DFT results

ScMgAl in No. 65 | r2SCAN meta-GGA | net spin moment: 0.00 Bohr magnetons per atom
NiTcO3 in No. 148, transition: Néel | r2SCAN+U fit to orders, Monte Carlo | Néel temperature T_N from a fit to the energies of magnetic orderings: 553 K
CsYCuSe3 in Cmcm | r2SCAN+rVV10 | atomic volume: 28.6 Å³/atom
Ba2CrTaO6 in No. 225 | r2SCAN+U | net spin moment: 0.00 Bohr magnetons per atom
Ca2MnPtSi in No. 63 | r2SCAN meta-GGA | net spin moment: 0.00 Bohr magnetons per atom
Pt4Si3P2S3 in No. 146 | HSE06 hybrid DFT | net spin moment: 0.00 Bohr magnetons per atom
Li2CrO3 in No. 12 | r2SCAN meta-GGA | net spin moment: 0.00 Bohr magnetons per atom
CsMnF4 in Pbam | r2SCAN meta-GGA (remark: the magnetic order is undecided) | net spin moment: 0.67 Bohr magnetons per atom
Rb2S in Pnma | evGW0 | calculated bandgap: 4.11 eV
RbPt4Ge2 in No. 166 | r2SCAN meta-GGA | crystal density: 11.45 g/cm^3 | cohesive energy (E_coh): 4.90 eV/atom | electronic density of states at the Fermi level N(E_F): 0.35 per eV per atom
KOs(PO4)2 in C2/m | HSE06 hybrid DFT | net spin moment: 0.00 Bohr magnetons per atom
Rb2AgNiF6 in No. 225 | r2SCAN meta-GGA | maximum magnetic moment on an individual atom: 1.32 μB | magnetization: 0.08 T | abs((N_↑ − N_↓)/(N_↑ + N_↓)) at E_F: 100 % | ferromagnetic stabilization energy relative to the lowest competing magnetic order: 48 meV per magnetic atom
AgRuO3 in No. 148 | vdW-DF-cx | net spin moment: 0.00 Bohr magnetons per atom
LuSbO4 in I41/a | HSE06 hybrid DFT | calculated E_g (direct): 4.27 eV
EuB2O3F2 in No. 157 | r2SCAN+rVV10 | atomic volume: 9.7 Å³/atom
Nd2ReO5 in No. 87 | r2SCAN meta-GGA (remark: 4f levels left out) | calculated E_g (direct): 1.31 eV
Ba2GdUO6 in No. 225 | HSE06 hybrid DFT | calculated bandgap: 3.91 eV
La2Ti3Si2O13 in P1 | HSE06 hybrid DFT | calculated E_g (direct): 4.07 eV
K2MgSi in No. 63 | r2SCAN meta-GGA | crystal density: 1.57 g/cm^3 | cohesive energy (E_coh): 2.04 eV/atom
FeOCl-type zirconium chloronitride | HSE06 hybrid DFT | calculated E_g (direct): 2.89 eV [experiment: ZrNCl (R-3m): smallest direct gap 3.4 eV (at an unstated temperature, by optical absorption)]
calcite-type indium(III) borate | HSE06 hybrid DFT | ΔE_f: -2.14 eV/atom
bcc elemental tin | r2SCAN meta-GGA | calculated bandgap: 0.00 eV [experiment: Sn (α (gray tin)): band gap 0.0 eV]
GdLuSc2Al4 in No. 47 | r2SCAN meta-GGA | rigidity modulus: 41 GPa | E: 104 GPa
Ca3Mg3N4 in No. 156 | r2SCAN+rVV10 | net spin moment: 0.00 Bohr magnetons per atom